3R-WS2 [R3m] (at 1 GPa) was studied in PET-OMAD-S+D3(BJ) (machine-learned potential) (remark: without LO-TO splitting), where its highest Γ-point phonon frequency equals 438 cm-1. As measured, WS2 (P63/mmc) has a highest zone-centre phonon of 438 cm⁻¹ (at 300 K, by infrared reflectance, on a pressed pellet).
Within HSE03, wurtzite AlSb [P63mc] is found to have a calculated lowest direct band-gap energy E_dir of 1.424 eV. Experiment gives AlSb (zincblende, F-43m) a smallest direct gap of 2.3 eV (295 K, critical point E0, electroreflectance).
As1 Cl2 Cu3 P2 [#42] (at 3 GPa) was studied in DFT (PBE), where its lattice constant a equals 6.437 Å, its unit-cell edge length b equals 7.996 Å, its unit-cell parameter c equals 12.19 Å, its density equals 4.216 g/cm³, its average nearest-neighbour interatomic distance equals 2.279 Å and its shortest bond length from As to its first coordination sphere equals 2.290 Å.
Within PW91, O6 Pb2 Sn1 Zr1 [#123] is found to have a calculated lowest direct band-gap energy E_dir of 2.480 eV.
Within SevenNet-l3i5 (machine-learned potential), F1 Sc1 Sr2 Te3 [#107] (at 3 GPa) is found to have a volume of 31 Å³ per atom.
Ge5 N8 Si1 [#166] was studied in mBJ, where its electron effective mass equals 0.41 m_e.
Within PW91, a sheet of GeBiSbS4 (+1.6% biaxial strain in its plane) is found to have a calculated bandgap of 0.0 eV.
bismuth selenide [#62] (-4.5% biaxial strain in the (010) plane) was studied in DFT (LDA), where its E(ε) − E(0) equals 23.50 meV atom⁻¹ and its average in-plane stress (tensile positive) equals -3.323 GPa.
H2 K1 Li1 S2 [#115] (at 16 GPa) was studied in BLYP, where its m_h* (harmonic average over directions) equals 0.920 m_e.
B1 Co1 Fe1 [#46] (+1.6% biaxial strain in the (001) plane) was studied in DFT (PBEsol), where its lattice constant a equals 4.213 Å, its unit-cell edge length b equals 5.056 Å, its unit-cell parameter c equals 4.904 Å, its density equals 7.985 g/cm³, its average nearest-neighbour interatomic distance equals 2.115 Å and its shortest bond length from B to its first coordination sphere equals 2.106 Å.
Al2 N3 Sc1 [#156] (+4.5% uniaxial strain along [1-100]) was studied in HSE03, where its calculated lowest direct band-gap energy E_dir equals 4.215 eV.
Within DFT (PBE), La1 Na1 O6 Zr2 [#121] (+3% biaxial strain in the (001) plane, other dimensions held) is found to have a m_h* (harmonic average over directions) of 1.415 m_e, an E(ε) − E(0) of 22.68 meV atom⁻¹ and an average in-plane stress (tensile positive) of 8.550 GPa.
Within DFT (PBEsol), Ag3 Pt1 Sn4 [#10] is found to have a mean density of states in a window of roughly ±0.2 eV centred on E_F of 0.364 states/eV per atom.
Co1 Ni6 Pt1 [#225] was studied in DFT (r2SCAN), where its calculated bandgap equals 0.0 eV.
NiSnOF5 [C2/m] was studied in PBE+U, where its volume equals 13 Å³ per atom.
Within DFT (PBEsol), C5 Si4 Sn1 [#156] (+1.5% biaxial strain in the (0001) plane) is found to have a volume of 12 Å³ per atom.
Au1 Co1 Li2 Mg4 [#166] (+2.4% uniaxial strain along [0001]) was studied in DFT (r2SCAN), where its mean density of states in a window of roughly ±0.2 eV centred on E_F equals 0.503 states/eV per atom.
Cd1 Ce2 Hg1 O6 [#155] (+3.6% biaxial strain in the (11-20) plane, other dimensions held) was studied in DFT (PBEsol) (remark: doubtful), where its m_h* (harmonic average over directions) equals 3.180 m_e.
Ba2 La1 O6 Ta1 [#12] (+2% biaxial strain in the (001) plane) was studied in LAK, where its calculated lowest direct band-gap energy E_dir equals 4.409 eV.
A sheet of Hf4 S3 Se1 Te4 (+2% biaxial strain in its plane) was studied in DFT (PBEsol) (remark: doubtful), where its electron work function equals 4.7 eV.
hcp cobalt was studied in DFT (PBEsol), where its net magnetic moment μ equals 1.6 μB/atom. Experimentally, it has a saturation moment per atom of 1.72 μB (bulk).
Within hybrid DFT (HSE06), Hf1 O8 Ti2 Zr1 [#38] is found to have a calculated bandgap of 3.9 eV.
Within DFT (PBEsol), HfWN2 [P-3m1] (-0.5% biaxial strain in the (10-10) plane) is found to have a volume of 11 Å³ per atom.
Within DFT (LDA), Al6 Au1 Cu1 Hf4 [#12] (+0.5% biaxial strain in the (001) plane) is found to have a calculated bandgap of 0.0 eV.
Within DFT (PBEsol), Heusler Ni₂MnSn [#225] (+1.6% biaxial strain in the (111) plane) is found to have a volume of 14 Å³ per atom. In the lab, unstrained Ni2MnSn (Fm-3m) shows a volume of 13.85 Å³/atom (diffraction).
Ba2 Nb1 O6 Ti1 [#123] was studied in DFT (PBE), where its mean density of states in a window of roughly ±0.2 eV centred on E_F equals 0.205 states/eV per atom.
2H-aluminum phosphide (-1.2% biaxial strain in the (11-20) plane) was studied in GFN1-xTB (tight binding), where its volume equals 21 Å³ per atom.
Within DFT (PBEsol), zinc sulfide [#186] (+1.6% biaxial strain in the (0001) plane) is found to have an electron effective mass of 0.16 m_e. In experiments on unstrained ZnS (phase not stated), the electron mass is 0.28 m_e (at Γ).
Within DFT (PBEsol), Ba2 Ce1 S6 W1 [#123] is found to have a lattice constant a of 4.991 Å, a unit-cell parameter c of 9.984 Å, a density of 5.281 g/cm³ and an average nearest-neighbour interatomic distance of 2.650 Å.
Within LAK, Sn3As4 [I-43d] (remark: doubtful: it includes the strain energy of another functional's geometry) is found to have an energy per atom referenced to the P63/m structure of -55.02 meV atom⁻¹.
Si5 Sn1 [#157] was studied in PET-OMat-S (machine-learned potential), where its polycrystalline shear modulus in the Voigt-Reuss-Hill approximation equals 48.15 GPa, its aggregate Young's modulus Y (VRH) equals 118.9 GPa, its elastic stiffness c11 equals 141.9 GPa, its elastic stiffness c12 equals 46.25 GPa, its elastic stiffness c13 equals 31.95 GPa and its elastic stiffness c33 equals 168.1 GPa.
Cu2 Ni1 Zn1 [#123] (+0.8% uniaxial strain along [110]) was studied in DFT (LDA), where its volume equals 11 Å³ per atom. As measured, unstrained Cu2 Ni1 Zn1 (P4/mmm) has a volume of 12.01 Å³/atom (diffraction).